TaYO4 [I-4m2, #119] by HSE -> volume 15 Å^3/atom [observed: TaYO4 (P2/c): volume 12.21 Å³/atom (diffraction)]
Y2La2Ge2O [I4/mmm, #139] by HSE -> computed band gap 0.0 eV